Computed values

GGA-PBEsol predicts that monoclinic MgWO4 (+1.6% biaxial strain in the (001) plane) has a lowest optical phonon frequency at Γ (imaginary shown as negative) of 92.10 1/cm, a mean clamped-ion dielectric constant of 4.358 and an orientationally averaged refractive index in the long-wavelength limit of 2.088. Experimentally, unstrained MgWO4 (P2/c) has a refractive index of 2.167 (at 1064 nm, greatest principal value, prisms).
MACE-MPA-0+D3(BJ) (machine-learned potential) gives InGa5P6 (space group P3m1, trigonal) an atomic volume of 21.2 Å^3/atom.
LDA (VWN) predicts that Pt4NiAu (space group P4/mmm) has a density of states within about 0.2 eV of the Fermi energy of 1.382 states/eV per atom, a spin polarisation of the electronic states near the Fermi level of -6.20 % and a max. atomic spin moment ms of 0.463 μ_B.
vdW-DF-cx predicts that HfRuAl2 (space group F-43m, cubic) (remark: doubtful: the gap is so narrow that the bands may be crossed or inverted) has a computed lowest direct band-gap energy E_dir of 0.083 eV.
GGA-PBEsol predicts that Zr5TiN6 (space group P-3m1, trigonal) has an atomic volume of 11.4 Å^3/atom.
r²SCAN predicts that KBa2BiO5 (space group Immm, orthorhombic) (-3% biaxial strain in the (010) plane) (remark: without LO-TO splitting) has a highest Γ-point phonon frequency of 656 1/cm.
r²SCAN gives AuSO4 (space group I-4) (remark: doubtful) a c lattice constant of 4.457 Å.
SOGGA predicts that γ-CuBr (space group F-43m) has a heat of formation of -0.30 eV per atom. Experimentally, it has a formation enthalpy of -25 kcal/mol (298 K).